Simulation summary

In experiments on Mo3Si (Pm-3n), a = 4.89 Å (cubic). Calculations on A15 Mo3Si with vdW-DF-cx yield a lattice constant a of 4.873 Å. As measured, ZnS (P63mc) has a = 3.811, c = 6.234 Å (wurtzite, 300 K). Calculations on hexagonal ZnS with HSE06+D3 yield a lattice constant a of 3.785 Å and a length of lattice vector c of 6.206 Å. Experimentally, B1 In2 O12 P3 (P63/m) has a = 8.17, c = 7.737 Å (293 K, diffraction). Calculations on B1 In2 O12 P3 (space group P63/m) with B3LYP yield a lattice constant a of 8.329 Å and a length of lattice vector c of 7.873 Å. In experiments on CsPbI3 (Pnma), a = 8.864, b = 12.484, c = 8.578 Å (295 K, diffraction, on the paper's own axes). Calculations on gamma-CsPbI3 with revPBE yield a lattice constant a of 9.237 Å, a cell parameter along the b axis of 12.903 Å and a length of lattice vector c of 9.007 Å. In the lab, CsGeB3O7 (Pna21) shows a = 9.542, b = 9.823, c = 7.009 Å (293 K, diffraction, on the paper's own axes). With r2SCANh, we obtain for CsGeB3O7 (space group Pna21) a lattice constant a of 9.562 Å, a cell parameter along the b axis of 9.844 Å and a length of lattice vector c of 7.006 Å. Experiment gives Al1 C3 Ta4 (P63/mmc) a = 3.1, c = 24.1 Å (α). With SCAN, we obtain for Al1 C3 Ta4 (space group P63/mmc) a lattice constant a of 3.072 Å and a length of lattice vector c of 24.538 Å. In experiments on Fe3C (Pnma), a = 5.085, b = 6.736, c = 4.514 Å (4 K, diffraction, on the paper's own axes). Calculations on cohenite (Fe3C) with LAK yield a lattice constant a of 5.302 Å, a cell parameter along the b axis of 6.553 Å and a length of lattice vector c of 4.766 Å. When SrGa2S4 (Fddd) is measured, a = 12.222, b = 20.501, c = 20.843 Å (orthorhombic layered, single crystal, 293 K, Fddd setting, single-crystal XRD, on the paper's own axes). Calculations on SrGa2S4 (space group Fddd) with vdW-DF-cx yield a lattice constant a of 12.196 Å, a cell parameter along the b axis of 20.412 Å and a length of lattice vector c of 20.716 Å. When FeSe2 (Pnnm) is measured, a = 4.8 Å (oP6, on the paper's own axes). Calculations on marcasite-type FeSe2 (space group Pnnm) with revPBE yield a lattice constant a of 4.832 Å, a cell parameter along the b axis of 5.811 Å and a length of lattice vector c of 3.621 Å. Experiment gives Eu1 K1 P1 Se4 (P21/m) a = 6.847, b = 6.952, c = 9.044 Å (crystal structure refinement, on the paper's own axes). With vdW-DF-cx, we obtain for Eu1 K1 P1 Se4 (space group P21/m) a lattice constant a of 6.690 Å, a cell parameter along the b axis of 6.851 Å, a length of lattice vector c of 9.050 Å and a β of 108.46 degrees. Experimentally, GdPd (Cmcm) has a = 3.736, b = 10.55, c = 4.548 Å (diffraction, on the paper's own axes). Calculations on GdPd (space group Cmcm) with revPBE+D3 yield a lattice constant a of 3.655 Å, a cell parameter along the b axis of 10.516 Å and a length of lattice vector c of 4.522 Å. Experimentally, Ca2MgSi2O7 (P-421m) has a = 7.843, c = 5.01 Å (akermanite (melilite type)). Calculations on Ca2MgSi2O7 (space group P-421m) with HSE06+D3 yield a lattice constant a of 7.758 Å and a length of lattice vector c of 4.947 Å.